First-principles data

At the PET-OMat-S (machine-learned potential) level, NbZr₂CN₂ (space group P-3m1) shows a mean atomic volume of 12.0 Å^3/atom.

According to GGA-PBEsol, NiLaO₆I (space group P312) has a mean atomic volume of 13.3 Å^3/atom.

At the SevenNet-l3i5 (machine-learned potential) level, Au₆Ca₂Sb (space group P-3m1) shows a mean atomic volume of 22.6 Å^3/atom.

At the GGA-PBEsol level, SnAg₃Sb (space group P2₁/m) shows a mean atomic volume of 20.8 Å^3/atom.

At the GGA-PBEsol level, Ni₃Ir₂CoGeSi₅ (space group Pmm2) shows a mean atomic volume of 12.3 Å^3/atom.

According to SevenNet-0 (machine-learned potential), 9R-RuBaO₃ (space group R-3m) has a mean atomic volume of 14.4 Å^3/atom. Experiment gives it a volume of 13.78 Å³/atom (diffraction).

At the r2SCAN meta-GGA level, K₂O₆IBr (space group R3m) shows a mean atomic volume of 17.3 Å^3/atom.

At the AM05 level, MoNb₂Si₂ (space group P4/mbm) shows a mean atomic volume of 15.0 Å^3/atom.

According to HSE06 hybrid DFT, Cs2Rb2OAt2 (space group I4/mmm) has a mean atomic volume of 46.1 Å^3/atom.

According to r2SCAN meta-GGA, ZnCuMg₆ (space group I4/mmm) has a mean atomic volume of 19.4 Å^3/atom.

According to MEAM (force field), PdCo₂ (space group P-62m) has a mean atomic volume of 12.5 Å^3/atom.

At the PET-OMat-S (machine-learned potential) level, ScLa₂ (space group Immm) shows a mean atomic volume of 32.8 Å^3/atom.

According to SevenNet-l3i5 (machine-learned potential), ZrSrO₃ (space group C2/c) has a mean atomic volume of 16.0 Å^3/atom. In the lab, ZrSrO3 (Pnma) shows a volume of 13.79 Å³/atom (diffraction).

According to GGA-PBEsol, CaSbO₄ (space group P-1) has a mean atomic volume of 14.2 Å^3/atom.

According to GGA-PBEsol, RuCo4Cu4 (space group I4/mmm) has a mean atomic volume of 11.2 Å^3/atom.

At the r2SCAN meta-GGA level, Rh₃CoMg₄Si₂ (space group Amm2) shows a mean atomic volume of 15.5 Å^3/atom.